First-principles data

With PBE+D3(BJ), we obtain for BiI (P63/mmc) a volume of 46 Å³/atom. When BiI (C2/m) is measured, the volume is 39.31 Å³/atom (diffraction).
With r²SCAN, we obtain for NbHfS4 (#115) a density of states within about 0.2 eV of the Fermi level of 0.733 states/eV per atom.
With PBE, we obtain for a sheet of S3Br (remark: doubtful: the gap is so narrow that the bands may be inverted) a hole mass (harmonic mean over directions) of 6.096 m_e.
With PBE, we obtain for VTiO4 (#65) (uniaxially strained by +3% along [001]) a longest distance from Ti to its first shell of neighbours of 2.002 Å and a mean transverse strain of -1.104 %.
Calculations on Au3Ir3Mn2 (#115) with PBE yield a density of states within about 0.2 eV of the Fermi level of 0.823 states/eV per atom, a spin polarisation near the Fermi level of 39.64 % and a largest spin moment on one atom of 4.109 μB.
Calculations on PbCO3 (lead(II) carbonate) (#62) with PBE0@PBE yield a calculated smallest direct gap of 5.187 eV. Experiment gives it a band gap of 4.4 eV.
With PBE, we obtain for BiTb2O2 (#139) (+3% (100) biaxial strain, out-of-plane dimension fixed) a density of states within about 0.2 eV of the Fermi level of 1.702 states/eV per atom, a spin polarisation near the Fermi level of -92.40 %, a largest spin moment on one atom of 5.735 μB and a mean in-plane stress, positive in tension of 3.094 GPa.
With PBE, we obtain for a sheet of W2Se3S (under an in-plane biaxial strain of -1%) an ionization potential of 5.2 eV.
Calculations on Zr2HfO6 (#164) with rSCAN yield a volume of 11 Å³/atom.
Calculations on MnS (manganese monosulfide) (#129) (pressurized to 2 GPa) with PBEsol yield a density of 4.657 g/cm³, a mean distance to the nearest neighbour of 2.216 Å and a shortest distance from Mn to another atom of 2.216 Å. As measured, MnS (α, Fm-3m) at ambient pressure has a density of 3.99 g/cm³ (pycnometry).
With r²SCAN, we obtain for VTi3Hf2N6 (#8) (uniaxially strained by +1% along [001]) a density of states within about 0.4 eV of the Fermi level of 0.389 states/eV per atom, an energy relative to the unstrained cell of 1.340 meV/atom and a uniaxial stress, positive in tension of 4.257 GPa.
Calculations on η2-CuAl (+2.4% (100) biaxial strain, out-of-plane dimension fixed) with PET-OMat-S (machine-learned potential) yield an energy relative to the unstrained cell of 12.11 meV/atom and a mean in-plane stress, positive in tension of 5.431 GPa.
Calculations on Zn3S2Se (#8) with HSE06 yield a calculated band gap of 2.9 eV.
With PBEsol+D3, we obtain for B4N3P (#187) (remark: doubtful: it includes the strain energy of another functional's geometry) a formation energy of -0.4 eV/atom.
With MACE-MPA-0 (machine-learned potential), we obtain for Ba2PbZrO6 (P4/mmm) a shear modulus (Hill average) of 64.83 GPa, a Young's modulus (Hill average) of 164.6 GPa, an elastic constant C11 of 223.3 GPa, an elastic constant C12 of 66.91 GPa, an elastic constant C13 of 67.65 GPa and an elastic constant C33 of 220.8 GPa.
With PBE, we obtain for SnC5Si2 (#156) a density of 4.396 g/cm³, a mean distance to the nearest neighbour of 1.751 Å, a lattice constant a of 3.109 Å, a lattice constant c of 10.60 Å and a mean distance from the C site to its 4 nearest neighbours of 1.868 Å.
With PBEsol, we obtain for NbTaV2Si4 (Pmmm) a volume of 14 Å³/atom.
With PBE, we obtain for CdBa3F8 (#221) a Poisson's ratio (Hill average) of 0.408, a longitudinal speed of sound in a polycrystal of 3.922 km/s, a transverse speed of sound in a polycrystal of 1.545 km/s and an elastic Debye temperature of 197.2 K.
With PBEsol, we obtain for TiCs2Br3I3 (#160) a volume of 37 Å³/atom.
Calculations on In3P2Sb (C2221) with PBEsol yield an energy relative to the I-4m2 order of -10.66 meV/atom.
Calculations on Y2C2N4O (#15) with mBJ (remark: doubtful) yield a hole mass (harmonic mean over directions) of 1.748 m_e.
With PBEsol, we obtain for half-Heusler MnIrSb (uniaxially strained by +2.4% along [001]) a magnetic moment of 1.0 μB/atom. In experiments on unstrained MnIrSb (C1_b half-Heusler, F-43m), the saturation moment per atom is 1.27 μB.
With rev-vdW-DF2, we obtain for AgBiNCl (R3m) (at 2 GPa) a change in volume of -2.740 %.
With PBE, we obtain for CoAl (cobalt monoaluminide) (#25) (uniaxially strained by -0.75% along [001]) a magnetic moment of 0.4 μB/atom.
With PBEsol, we obtain for NiPtSi2 (#31) (Pm ordering, 100% unlike pairs) (remark: doubtful: it includes the strain energy of another functional's geometry) an energy relative to the Pmc21 order of 15.50 meV/atom.
Calculations on GaIn2P2As (#44) with PBE+D2 yield a calculated band gap of 0.7 eV.
Calculations on AlBN2 (#156) (uniaxially strained by +2.4% along [0001]) with PBEsol yield a lowest optical phonon at the zone centre (negative if imaginary) of 301.4 cm⁻¹, a mean electronic relative permittivity of 5.027 and a long-wavelength refractive index (mean over directions) of 2.242.
Calculations on Zr2HfS6 (#164) (-4.5% (0001) biaxial strain) with PBEsol yield a volume of 19 Å³/atom.
With PET-OMat-S+D3(BJ) (machine-learned potential), we obtain for Bi6TeSe5 (#156) (remark: without LO-TO splitting) a highest zone-center phonon of 166 cm-1.
Calculations on Ta3NbC4 (Pmmm) with PBEsol yield a calculated band gap of 0.0 eV.
With PBEsol, we obtain for ZrHfSe4 (#115) a volume of 23 Å³/atom.
Calculations on D03 triiron aluminide (pressurized to 5 GPa) with PET-OMat-S (machine-learned potential) (remark: without LO-TO splitting) yield a highest zone-center phonon of 375 cm-1.